formula & space group & case & functional & mean atomic volume [Å^3/atom] & observed \\
\hline
Rb$_{2}$TlNO$_{4}$ & Imm2, orthorhombic & - & MACE-MPA-0 (machine-learned potential) & 19.3 & - \\
InGa$_{5}$N$_{4}$As$_{2}$ & P1, triclinic & - & DFT-HSE06 & 15.2 & - \\
KGeP & P6$_{3}$mc, hexagonal & - & DFT-PBEsol & 24.5 & - \\
BaSb2Te4 & R-3m & - & rVV10 & 36.9 & - \\
TbOs$_{2}$Si$_{2}$ & I4/mmm, tetragonal & - & DFT-HSE06 & 16.7 & volume 16.62 Å³/atom (diffraction) \\
LaTi$_{2}$TaO$_{8}$ & I$\bar{4}$m2, tetragonal & - & PET-OMat-S+D3(BJ) (machine-learned potential) & 13.2 & - \\
wolframite-type gallium tantalate & P2/c, monoclinic & -1% uniaxial strain along [100] & DFT-r2SCAN & 10.6 & - \\
ordered Hf$_{0.25}$Zr$_{0.75}$O$_{2}$ & P1, triclinic & - & BEEF-vdW & 12.0 & - \\
NbCuAl & P6$_{3}$/mmc, hexagonal & - & vdW-DF3-opt1 & 14.8 & - \\
Gd3Rb2TlS6 & C2/m & - & DFT-PBEsol & 26.5 & - \\
chromium disilicide (CrSi$_{2}$) & Fddd, orthorhombic & +1% biaxial strain in the (001) plane & GAM & 11.1 & unstrained CrSi2 (P6422): volume 12.02 Å³/atom (diffraction) \\
D019 Fe3Sn & P63/mmc & -1.2% biaxial strain in the (0001) plane & MACE-MPA-0 (machine-learned potential) & 13.9 & unstrained Fe3Sn (P63/mmc): volume 13.98 Å³/atom (diffraction) \\